{"formula": "NiLaBN(001) surface", "sg": "P4/nmm", "case": "7.5-Å-thick slab", "xc": "r2SCAN", "theoretical band gap [eV]": 0.00, "experiment": "bulk NiLaBN (P4/nmm): band gap 0 eV (a metal, no gap)"}
{"formula": "spinel iron orthogermanate", "xc": "PBE", "electronic DOS in a window of about ±0.4 eV centered on the Fermi energy [states/eV per atom]": 0.451, "spin polarization near EF [%]": -98.90, "maximum local spin moment [μ_B]": 3.696, "experiment": "ordered moment 3 μB (for Fe, give or take 0.1, in a non-coplanar order with six propagation vectors, by neutron diffraction, on a single crystal)"}
{"formula": "Ba2CuO3", "sg": "Immm", "case": "(010) surface, 8.2 Å film", "xc": "PBE+D3(BJ)", "ionisation energy [eV]": 3.05}
{"formula": "BAs", "sg": "P63/mmc", "xc": "rev-vdW-DF2", "mean atomic volume [Å³/atom]": 18.5, "experiment": "BAs (F-43m): volume 13.63 Å³/atom (diffraction)"}
{"formula": "zircon-type hafnium silicate(110) surface", "case": "4.7-Å-thick slab", "xc": "HSE06@PBE", "theoretical band gap [eV]": 5.81, "experiment": "bulk HfSiO4 (amorphous): band gap 6.0 eV"}
{"formula": "chromium tribromide", "case": "two-dimensional crystal", "xc": "revPBE", "maximum local spin moment [μ_B]": 2.787}
{"formula": "GaTlTeSe", "sg": "Ama2", "case": "arsenic on the selenium site (site 2 of 2), 1 out of 8", "xc": "r2SCAN", "length of lattice vector a [Å]": 6.683, "lattice constant b [Å]": 11.74, "c [Å]": 11.81, "mean dopant–neighbour distance over the 2 closest atoms [Å]": 2.468, "relative change in volume per atom [%]": -1.365}
{"formula": "elpasolite cesium silver indium chloride", "xc": "PBEsol", "bulk modulus K [GPa]": 33}
{"formula": "Hf2ZrS4Te2", "sg": "C2/m", "case": "sheet, 1 layer", "xc": "PBE+D3(BJ)", "directionally averaged hole effective mass (harmonic mean) [m₀]": 0.221}
{"formula": "cubic barium zirconate", "xc": "SevenNet-0 (machine-learned potential)", "mean atomic volume [Å³/atom]": 15.4, "experiment": "volume 14.73 Å³/atom (diffraction)"}
{"formula": "NbTiO4(010) surface", "sg": "Cmmm", "case": "3.4-Å-thick slab", "xc": "WC", "remark": "doubtful: it includes the strain energy of another functional's geometry", "surface energy per unit area [J/m^2]": 1.15}
{"formula": "W4SeTe7", "sg": "Pm", "case": "iron on the tungsten site (site 1 of 4), 1 out of 8", "xc": "optB88-vdW", "remark": "doubtful: it includes the strain energy of another functional's geometry", "substitution energy E_sub [eV]": 1.10}
{"formula": "SiGe", "sg": "R-3m", "case": "neutral silicon interstitial, 64-atom simulation cell, Ge-rich chemical potentials", "xc": "r2SCAN", "remark": "doubtful: it includes the strain energy of another functional's geometry", "formation energy [eV]": 4.38}
{"formula": "Sc4SeS5", "case": "two-dimensional crystal", "xc": "LDA", "remark": "doubtful", "ionisation energy [eV]": 6.80}
{"formula": "SnInAg6", "sg": "P4/mmm", "xc": "MACE-MPA-0 (machine-learned potential)", "mean atomic volume [Å³/atom]": 19.3}
{"formula": "ReWO6", "sg": "P4/mmm", "case": "vanadium on the tungsten site, 1 out of 4", "xc": "PBEsol", "remark": "doubtful", "substitution energy E_sub [eV]": 1.00}
{"formula": "aluminum arsenide(110) surface", "case": "12.2-Å-thick slab", "xc": "PBE", "EA [eV]": 4.29, "experiment": "AlAs (F-43m): electron affinity 3.5 eV (approximate value)"}
{"formula": "yttrium oxyselenide", "sg": "P-3m1", "case": "neutral vacant yttrium site, supercell size: 30 atoms", "xc": "PBE", "mean outward relaxation of the nearest neighbours around the defect [Å]": 0.279, "maximum atomic displacement in the host lattice [Å]": 0.311}
{"formula": "Mg2SnSiN4", "sg": "I-4", "xc": "revPBE", "average electron effective mass [m₀]": 0.27}
{"formula": "chalcopyrite silver gallium sulfide", "case": "neutral vacant silver site, supercell size: 32 atoms", "xc": "r2SCAN", "maximum local spin moment [μ_B]": 0.049}
{"formula": "Mg3Zn2S5", "sg": "I4/mmm", "case": "neutral Mg vacancy (site 2 of 2), 50-atom cell", "xc": "PBEsol", "mean outward relaxation of the nearest neighbours around the defect [Å]": 0.080, "maximum atomic displacement in the host lattice [Å]": 0.278}
{"formula": "CaCdF4", "sg": "P4/mmm", "case": "(101) surface, 9.5 Å film", "xc": "PBE", "ionisation energy [eV]": 8.00}
{"formula": "SnGeTi2O8", "sg": "P3", "xc": "LDA+U", "directionally averaged hole effective mass (harmonic mean) [m₀]": 2.815}
{"formula": "europium telluride(001) surface", "sg": "Fm-3m", "case": "15.9-Å-thick slab", "xc": "PBE", "EA [eV]": 3.64}